DFT (PBEsol) run on Na₂SnTeO₆ in R3 finished: volume = 13.2 Å³ per atom [expt.: Na2SnTeO6 (P21/c): volume 11.35 Å³/atom (diffraction)]
r²SCAN+SOC run on AgHg2TlSe2S2 in Cm finished: volume = 27.3 Å³ per atom
GFN1-xTB (tight binding) run on Bi₃InSe₃Te₃ in R3m finished: shear modulus (Hill average) = 12.32 GPa, Young's modulus (Hill average) = 33.38 GPa, elastic constant C11 = 74.57 GPa, elastic constant C12 = 30.47 GPa, elastic constant C13 = 27.20 GPa, elastic constant C33 = 41.49 GPa
Stillinger-Weber (force field) run on HgCd3S2Te2 in P3m1 (remark: without LO-TO splitting) finished: highest zone-center phonon frequency = 349 cm⁻¹
SG4 run on Ag8Ga in I4/mmm finished: volume = 16.5 Å³ per atom
TASK run on Sc2O2S in P-3m1, +3% biaxial strain in the (0001) plane, other dimensions held finished: calculated band gap = 3.03 eV
r2SCAN meta-GGA run on MgAl2O4 spinel in Fd-3m finished: lowest optical phonon at the zone centre (negative if imaginary) = 265.8 cm⁻¹, mean lattice thermal conductivity at 300 K = 35.86 W/(m K), mean lattice thermal conductivity at 300 K with a single isotope of each element = 36.33 W/(m K) [expt.: thermal conductivity 15 W/(m K) (ceramic)]
HSE06 hybrid DFT run on SrRhSn in P4/nmm finished: lowest optical phonon at the zone centre (negative if imaginary) = 86.72 cm⁻¹
PET-OMat-S (machine-learned potential) run on La₂RhGe in Amm2 finished: volume = 25.6 Å³ per atom
DFT (PBEsol) run on KLiSe in P-6m2 finished: lowest optical phonon at the zone centre (negative if imaginary) = 105.8 cm⁻¹, mean electronic relative permittivity = 3.980, long-wavelength refractive index (mean over directions) = 1.995, birefringence (extraordinary less ordinary index) = -0.009
DFT (PBEsol) run on CdMg₂S₂Se in R3m finished: static dielectric constant = 7.9
DD-PBE0 run on LiZrNO in Pmmn finished: calculated band gap = 2.88 eV